Computed values

Na9CoSi6O18 (R-3) by r2SCAN+rVV10 -> modulus of rigidity (G) 67 GPa, Young's modulus E 166 GPa
ZrTe (P4/nmm) by r2SCAN+D4 -> cell volume per atom 25.7 Å³/atom [measured: ZrTe (P-6m2): volume 23.63 Å³/atom (diffraction)]
HgNbHf2B4 (P-6m2) by DFT (r2SCAN) -> cell volume per atom 12.4 Å³/atom
InNiNb6 (Pm-3) by DFT (r2SCAN) -> K_0 173 GPa
PbBi4Mg2Ti3O15 (P1) by hybrid DFT (HSE06) -> calculated band gap E_g 3.42 eV
CdZnSnTe4 (I-4) by DFT (r2SCAN) -> formation enthalpy -0.40 eV per atom
AgO2 (P-3m1) by r2SCAN+rVV10 -> largest atomic magnetic moment 0.24 Bohr magnetons, saturation magnetization 0.00 T, modulus of the electron spin polarization P(E_F) 0.00 %, magnetic energy difference ΔE = E_other − E_FM (lowest-energy other order) -27 meV per magnetic atom
Mg4Se3S (R3m) by r2SCAN+rVV10, without spin-orbit coupling, over all directions -> m_e* 0.49 m₀